Computed values

With PBEsol+D3(BJ), we obtain for Cd5S2Te3 (space group I-4m2) a calculated electronic band gap of 0.60 eV. With PET-OMat-S (machine-learned potential), we obtain for MnCN₂ (space group P-6m2) a Hill-averaged shear modulus GH of 44.83 GPa, a VRH-averaged elastic modulus E of 119.2 GPa, a highest Gamma-point phonon wavenumber of the calculated cell of 2109 cm⁻¹, a Poisson's ratio (Hill) of 0.329, a longitudinal sound speed in the polycrystalline material of 7.220 km/s and an aggregate shear-wave velocity VS of 3.644 km/s. With HSE12s, we obtain for BaMg2Ag4 (space group I4/mmm) a volume of 23.2 Å3/atom. Calculations on AuLaN (space group P4/nmm) with PET-MAD-S 1.6 (machine-learned potential) (remark: without LO-TO splitting) yield a maximum zone-center phonon frequency (no LO-TO splitting) of 415 cm⁻¹. Calculations on Mo2Ru3Ni (space group P3m1) (+1.5% shear strain between [11-20] and [1-100]) with HISS yield a calculated electronic band gap of 0.00 eV. Calculations on CrCo2In (space group Fm-3m) with r²SCAN+rVV10 yield a total magnetic moment per atom of 0.86 Bohr magnetons per atom. Experimentally, CrCo2In (Fm-3m) has a saturation moment per atom of 0.295 μB (at 4.2 or 5 K). With r²SCAN+SOC, we obtain for La₃TeS₂ (space group P-3m1) an electronic density of states near the Fermi level (within about 0.2 eV) of 0.578 states/eV per atom. With PBEsol, we obtain for AuLa₂LiO₂Te₂ (space group P-4m2) ((001) biaxial strain, ε = -0.75%) (remark: doubtful) an average high-frequency dielectric constant of 8.809 and a zero-frequency electronic refractive index (directional average) of 2.968. With PBEsol, we obtain for ZnMgHgS₃ (space group Cm) a bulk elastic modulus of 63 GPa. Calculations on MoHfS₂Te₂ (space group P-6m2) with rVV10 yield a wavenumber of the lowest-lying optical phonon at the Brillouin zone centre (negative if imaginary) of 21.70 cm⁻¹. Calculations on AgAuCaGe₂ (space group F222) with vdW-DF2 yield a volume of 23.5 Å3/atom. With PBEsol, we obtain for CGe₂Si₂ (space group R3m) a volume of 16.7 Å3/atom. With HSE06, we obtain for BeAg2TiS4 (space group I-42m) (-1% uniaxial strain along [100]) (remark: without LO-TO splitting) a maximum zone-center phonon frequency (no LO-TO splitting) of 489 cm⁻¹. Calculations on Cu₃SbS₄ (space group P-43m) with HSE06 (remark: without LO-TO splitting) yield a maximum zone-center phonon frequency (no LO-TO splitting) of 335 cm⁻¹. Measurements on Cu3SbS4 (I-42m) find a highest zone-centre phonon of 340 cm⁻¹ (nanostructure, micro-Raman). With r2SCAN, we obtain for Al₄Pd₃CuZr₄ (space group P2/m) (remark: doubtful: the cells may be in different spin or electronic states, so their differences needn't come from the stated change) a formation energy referenced to the Imma phases of ZrCuAl and ZrPdAl of -9.293 meV atom⁻¹. With r2SCAN, we obtain for CaCuPtSi2 (space group I-4m2) a wavenumber of the lowest-lying optical phonon at the Brillouin zone centre (negative if imaginary) of 95.95 cm⁻¹.